Calculated properties

Q: What does HSE06@PBE give for ordered In₀.₅Al₀.₅Sb [R3m] (remark: doubtful: differences from other cells or methods may come from unequal k-meshes, smearings or other settings)?
A: The computed VBM–CBM gap is 1.09 eV.

Q: What does GGA-PBEsol give for BiAg₂NaS₄ [I4̄2m]?
A: The computed VBM–CBM gap is 0.00 eV.

Q: What does GGA-PBE give for NaBiTi₂O₆ (BNT) [Cmm2] (at 4 gigapascals)?
A: The computed VBM–CBM gap is 2.36 eV.
Measurements on Na0.5Bi0.5TiO3 (alloy, R3c) at ambient pressure find an optical gap of 3.03 eV (ceramic, direct-gap Tauc plot, UV-visible Tauc plot).

Q: What does GLLB-SC give for TiZrBa₂O₆ [P4/mmm] (at 2.5 gigapascals)?
A: The computed VBM–CBM gap is 3.79 eV.
Measurements on TiZrBa2O6 (alloy, Pm-3m) at ambient pressure find a band gap of 3.3 eV (diffuse reflectance).